## SrInO6I (space group P312), on the lattice of RaInO6I
r²SCAN results
remark: without LO-TO splitting
highest Γ-point phonon frequency: 652 1/cm

## Al₃GaInAs₅ (space group Imm2, orthorhombic)
PET-OMAD-S (machine-learned potential) results
remark: without LO-TO splitting
highest Γ-point phonon frequency: 374 1/cm

## PdCa₄ (space group Pm3̄m, cubic)
PET-OMat-S (machine-learned potential) results
remark: without LO-TO splitting
highest Γ-point phonon frequency: 214 1/cm

## MgAgPdPt (space group Pmmm, orthorhombic)
r²SCAN results
remark: without LO-TO splitting
highest Γ-point phonon frequency: 249 1/cm

## GaIn₂YN₄ (space group Pmm2, orthorhombic)
HSE06 results
remark: without LO-TO splitting
highest Γ-point phonon frequency: 653 1/cm

## InPdNi₂ (space group P4/mmm, tetragonal)
HSE12s results
remark: doubtful; without LO-TO splitting
highest Γ-point phonon frequency: 195 1/cm

## zincblende GaSb, +4.5% shear strain between [110] and [001]
vdW-DF2 results
remark: without LO-TO splitting
highest Γ-point phonon frequency: 188 1/cm
observed: GaSb (F-43m): highest zone-centre phonon 226 cm⁻¹ (by Raman scattering, on a bulk sample)

## HgAg₂GeS₂Te₂ (space group C2, monoclinic), -4.5% uniaxial strain along [010], other dimensions held
r²SCAN results
remark: without LO-TO splitting
highest Γ-point phonon frequency: 375 1/cm

## CdPbSTe (space group R3m, rhombohedral)
PET-OMAD-S (machine-learned potential) results
remark: without LO-TO splitting
highest Γ-point phonon frequency: 220 1/cm

## BiSc₂O₂ (space group I4/mmm, tetragonal), on the lattice of Y2BiO2
r²SCAN results
remark: without LO-TO splitting
highest Γ-point phonon frequency: 490 1/cm

## Ag₂TeF₆ (space group R3̄, rhombohedral)
rVV10 results
remark: without LO-TO splitting
highest Γ-point phonon frequency: 452 1/cm

## VMgO₃ (space group Cmcm, orthorhombic), -3% uniaxial strain along [001]
PBEsol results
remark: without LO-TO splitting
highest Γ-point phonon frequency: 979 1/cm

## CrB₃ (space group R3̄m, rhombohedral)
PBEsol results
remark: without LO-TO splitting
highest Γ-point phonon frequency: 1006 1/cm

## Mn2InGa (space group P4/mmm)
r²SCAN results
remark: doubtful; without LO-TO splitting
highest Γ-point phonon frequency: 210 1/cm

## Ga2Al5As2Sb5 (space group R3m), -1.2% uniaxial strain along [0001]
HSE06 results
remark: without LO-TO splitting
highest Γ-point phonon frequency: 370 1/cm

## MoZrN₂ (space group Pmmn, orthorhombic)
PET-MAD-S 1.6 (machine-learned potential) results
remark: without LO-TO splitting
highest Γ-point phonon frequency: 538 1/cm

## HgNiRhCd (space group F4̄3m, cubic), on the lattice of CdRhNiIn
PBEsol results
remark: without LO-TO splitting
highest Γ-point phonon frequency: 194 1/cm

## Ga4Al2Sb3P3 (space group P3m1)
PET-OMAD-S (machine-learned potential) results
remark: without LO-TO splitting
highest Γ-point phonon frequency: 412 1/cm

## Ir₃Mg (space group Imm2, orthorhombic), -2.25% biaxial strain in the (001) plane, other dimensions held
PET-OMat-S (machine-learned potential) results
remark: without LO-TO splitting
highest Γ-point phonon frequency: 368 1/cm

## Sn₂Ge₅C (space group Cmm2, orthorhombic)
PET-OMat-S (machine-learned potential) results
remark: without LO-TO splitting
highest Γ-point phonon frequency: 464 1/cm

## ZrSc₂In₂ (space group I4/mmm, tetragonal)
PBEsol results
remark: without LO-TO splitting
highest Γ-point phonon frequency: 176 1/cm

## Pb₂BO₃Br (space group P321, trigonal)
PBEsol results
remark: without LO-TO splitting
highest Γ-point phonon frequency: 1200 1/cm

## Sn₃CdSe₄ (space group P4/mmm, tetragonal), +3% shear strain between [100] and [001]
PBEsol results
remark: without LO-TO splitting
highest Γ-point phonon frequency: 147 1/cm

## CaF2-type Al₂Pt
vdW-DF-C09 results
remark: without LO-TO splitting
highest Γ-point phonon frequency: 301 1/cm

## Ga₂In₂AsP₂Sb (space group P2, monoclinic), +2% biaxial strain in the (100) plane
r²SCAN results
remark: without LO-TO splitting
highest Γ-point phonon frequency: 305 1/cm

## InAl3P3Sb (space group Pmm2), +3% biaxial strain in the (001) plane
PET-OMAD-S (machine-learned potential) results
remark: without LO-TO splitting
highest Γ-point phonon frequency: 396 1/cm

## ScB₄N₅ (space group I4̄m2, tetragonal), on the lattice of AlB4N5
PBEsol results
remark: without LO-TO splitting
highest Γ-point phonon frequency: 1185 1/cm

## ZnCdCs₂F₆ (space group Fm3̄m, cubic)
PET-MAD-S 1.6 (machine-learned potential) results
remark: without LO-TO splitting
highest Γ-point phonon frequency: 455 1/cm

## Mg₃BeO₄ (space group I4̄2m, tetragonal)
MACE-MPA-0 (machine-learned potential) results
remark: without LO-TO splitting
highest Γ-point phonon frequency: 611 1/cm

## V2AuCu (space group P4mm)
SOGGA11 results
remark: without LO-TO splitting
highest Γ-point phonon frequency: 238 1/cm

## InHfSc₂C (space group P4/mmm, tetragonal), +1.5% uniaxial strain along [110], other dimensions held
MACE-MPA-0 (machine-learned potential) results
remark: without LO-TO splitting
highest Γ-point phonon frequency: 368 1/cm

## NbTaMg₄N₆ (space group Cm, monoclinic), at 2.5 GPa
r²SCAN results
remark: without LO-TO splitting
highest Γ-point phonon frequency: 835 1/cm